First-principles data

With r²SCAN+rVV10, we obtain for La₄YON₄ in #87 a bulk modulus of 139 GPa.

With HSE06, we obtain for Ba₅BiMo₄O₈F₂₁ in #1 a theoretical band gap of 4.7 eV.

With r2SCAN, we obtain for ZnBeO2 in Ia-3d a magnetic moment of 0.0 μB per atom.

With r2SCAN, we obtain for Sr₃PbSc₂As₂O₁₂ in #224 a volume of 12 Å³ per atom.

With r²SCAN+U, we obtain for CsLiNi₁₂Sb₂O₁₈ in #8 a magnetic moment of 0.0 μB per atom.

Calculations on LiZn4AlSi6S6 in Cmc21 with HSE06 yield a theoretical band gap of 1.4 eV.

Calculations on Mg13Al2O16 in C2/m with r2SCAN yield a density of 3.61 g/cm³, an energy above competing phases of 85 meV/atom and a cohesive energy of 5.37 eV/atom.

With r2SCAN, we obtain for the (010) surface of ZnSc4Hf(AsO4)6 in Cm a surface energy of 1.6 J/m².

With r²SCAN+U, we obtain for NiNb₇V₇AsO₃₂ in #1 (remark: the magnetic order is undecided) a largest atomic moment of 1.67 μB, a magnetisation of 0.16 T and a lead of parallel spins over the best other order of -12 meV per magnetic atom.

Calculations on Rh4CuCd5 in P4/m with r2SCAN yield a formation energy of -0.1 eV per atom.

With r2SCAN, we obtain for WSi₂P₄ in #160 a theoretical least direct gap of 0.90 eV.

Calculations on Mn₆Si₅ in #72 with r2SCAN yield a density of 5.76 g/cm³, an energy above competing phases of 8 meV/atom, a cohesive energy of 4.22 eV/atom and a states at Fermi level of 0.31 per eV per atom.

With r²SCAN+U, we obtain for AgWO₄ in #2 a density of 7.69 g/cm³ and an energy above competing phases of 22 meV/atom.

Calculations on the (10-10) surface of NdBeSiBN4 in P31c with r2SCAN yield a surface energy of 1.6 J/m².

Calculations on CaY6ZrON7 in P4/mmm with r²SCAN+rVV10 yield a surface energy of the lowest termination of the easiest face of 0.91 J/m².

Calculations on AlSbO3 in R-3 with G₀W₀@r²SCAN yield a theoretical band gap by G0W0 of 4.99 eV.

With r²SCAN+rVV10, we obtain for KCuSnSe₃(001) surface in #15 (against: TiO2) a semilocal ionisation energy of 3.95 eV and a semilocal electron affinity of 3.74 eV.

Calculations on Sr₃Si₂As₄ in #15 with r²SCAN+rVV10 yield a formation energy of -1.0 eV per atom.

With r²SCAN+U, we obtain for the (001) surface plane of TiO(SO₄) in #85 a surface energy of 0.4 J/m².

Calculations on DySF in #129 with r²SCAN+rVV10 yield a density of 7.45 g/cm³ and an energy above competing phases of -38 meV/atom. Measurements on it find a density of 7.31 g/cm³ (tetragonal PbFCl type, X-ray density).

Calculations on Ba₂AgTaO₅ in #123 with HSE06 yield a theoretical least direct gap of 2.95 eV and a theoretical band gap with spin-orbit coupling of 2.14 eV.

Calculations on SrPd₄Sn₁₂ in #204 with r²SCAN+rVV10 yield a density of 7.66 g/cm³, an energy above competing phases of 27 meV/atom, a cohesive energy of 3.96 eV/atom and a states at Fermi level of 0.43 per eV per atom.

Calculations on keatite (SiO₂) with r2SCAN yield a volume of 14 Å³ per atom. In experiments on it, the volume is 13.34 Å³/atom (diffraction).

With r2SCAN, we obtain for LaPrNi₈Ru₂ in #51 (remark: 4f levels left out) a theoretical band gap of 0.0 eV.

With r²SCAN+rVV10, we obtain for LiAl₂SbTe₂(001) surface in #119 a surface energy of 0.4 J/m².

Calculations on TiWO₂(PO₄)₂ in #31 with r²SCAN+U yield a density of 3.88 g/cm³ and an energy above competing phases of 1 meV/atom.

Calculations on Ti₁₃Ta₄O₄N₁₅ in #164 with r2SCAN yield a magnetic moment of 0.0 μB per atom.

With r2SCAN, we obtain for ZnHfN₂ in #155 a formation energy of -1.0 eV per atom.

With r²SCAN+rVV10, against HSE06's band edges, we obtain for a P_S center in ordered Hg₀.₁₂₅Zn₀.₈₇₅S in #156 a dopant acceptor level above the valence-band top of 0.69 eV and a defect's deepest level, from the nearer band edge of 0.69 eV.

With r²SCAN+rVV10, we obtain for a V_Te⁰ center in Ag₂CdSiTe₂Se₂ in #5 (Te-rich) a formation energy of 1.8 eV.

Calculations on chalcopyrite LiGaTe₂ with DD-r²SCANH with spin-orbit coupling yield an excess of the least direct gap over the band gap by DD-r2SCANH of 0.13 eV.

Calculations on Mg₄Zn₄Sn₇As₁₆(101) surface in #81 with RPBE (remark: relaxed again to a volume 9% larger than its try's) yield an adsorption energy of H by RPBE of -0.29 eV, an adsorption energy of OH by RPBE of -0.35 eV and an adsorption energy of H less that of OH by RPBE of 0.05 eV.